Crystal; Space group; System; Functional; Remark; Result; observed
InGa5P3Bi3; P3m1, No. 156; -; r²SCAN; -; cell volume per atom 26.7 Å^3/atom; -
Nb2WMo; Fm-3m; -; HSE; without LO-TO splitting; highest-frequency Γ mode without LO–TO splitting 252 1/cm; -
Cs2TiCl4Br2; C2/m, No. 12; -; PET-OMAD-S (machine-learned potential); -; ΔHf -1.82 eV/atom; -
Nb3Ru intermetallic; Immm, No. 71; -; GGA-PBEsol; -; ΔHf -0.19 eV/atom; -
In2Ga2STe3; P3m1, No. 156; -3% equibiaxial strain in (0001); rVV10; -; cell volume per atom 30.7 Å^3/atom; -
GeBi2Te4; R3m, No. 160; -; LDA; -; cell volume per atom 31.6 Å^3/atom; GeBi2Te4 (R-3m): volume 29.61 Å³/atom (diffraction)
ZnHgGe2O6; R3; -; SevenNet-l3i5+D3(BJ) (machine-learned potential); -; "elastic tensor component C44 68.52 GPa; Poisson's ratio (Voigt–Reuss–Hill average) 0.303; longitudinal sound velocity vl (polycrystalline) 6.059 km/s; aggregate shear-wave velocity VS 3.218 km/s; elastic-constant Debye temperature TD 489.8 K"; -
IrAl5 intermetallic; Pmmm, No. 47; +0.8% equibiaxial strain in (010); rev-vdW-DF2; -; density of states within about 0.2 eV of the Fermi energy 0.360 states/eV per atom; -
L12 CrPt3; -; +2.25% equibiaxial strain in (110); PET-OMat-S (machine-learned potential); -; lowest zone-centre optic mode frequency (negative when imaginary) 100.2 1/cm; -
LaCoNiGa5 intermetallic; Imm2, No. 44; -; GGA-PBEsol; -; "longitudinal sound velocity vl (polycrystalline) 4.743 km/s; aggregate shear-wave velocity VS 2.628 km/s; elastic-constant Debye temperature TD 342.6 K"; -
Ta3W4Ti; Pmm2; -; GGA-PBEsol; -; "lowest zone-centre optic mode frequency (negative when imaginary) 76.64 1/cm; electron-phonon coupling constant λ 0.739; conduction-electron mean free path at 300 K 1.870 nm"; -
C49 titanium disilicide; Cmcm, No. 63; -; LDA; -; cell volume per atom 13.7 Å^3/atom; TiSi2 (Fddd): volume 14.14 Å³/atom (diffraction)
MgAg2SiS4; I-42m, No. 121; -; vdW-DF3-opt1; -; ΔHf -0.74 eV/atom; -
zirconium titanium nitride (ZrTi2N3); P-6m2, No. 187; -; HSE; -; cell volume per atom 10.2 Å^3/atom; -
BaCaGa intermetallic; I4mm, No. 107; -; r²SCAN; -; "ab-plane ρ × λ 17.73 10⁻¹⁶ Ω m²; ρλ figure of merit for c-axis transport 30.40 10⁻¹⁶ Ω m²"; -
hafnium tin sulfide (HfSnS4); I-4, No. 82; -; PET-MAD-S 1.6+D3(BJ) (machine-learned potential); -; ΔHf -0.96 eV/atom; -
RhAsSe; P2_13, No. 198; +1.5% equibiaxial strain in (111); vdW-DF; -; theoretical lowest direct band-gap energy E_dir 1.286 eV; -
SrZrSO6; P312; -; r²SCAN; doubtful; hole effective mass mh* harmonically averaged over directions 3.486 mₑ; -
zircon-type BVO; -; ε_[100] = -0.8%, uniaxial; r²SCAN; -; cell volume per atom 14.2 Å^3/atom; unstrained BiVO4 (I41/amd): volume 14.63 Å³/atom (diffraction)
Sc3Pd2Mg intermetallic; P4/mmm, No. 123; -; r2SCAN+rVV10; doubtful: it includes the strain energy of another functional's geometry; ΔHf -0.63 eV/atom; -
L21 ScCo2Sn; -; at 5 GPa; HISS; -; net magnetic moment μ 0.79 Bohr magnetons per atom; ScCo2Sn (Fm-3m) at ambient pressure: saturation moment per atom 0.255 μB (at 4.2 or 5 K)
SrZrP2O8; C2/m; -; LDA; doubtful: it includes the strain energy of another functional's geometry; ΔHf -3.12 eV/atom; -
AgSnSb; F-43m; +1.5% uniaxial strain along [001]; LDA (VWN); -; theoretical bandgap energy 0.00 eV; -
CoSe (cobalt(II) selenide); P6_3/mmc, No. 194; -; r²SCAN; without LO-TO splitting; highest-frequency Γ mode without LO–TO splitting 210 1/cm; -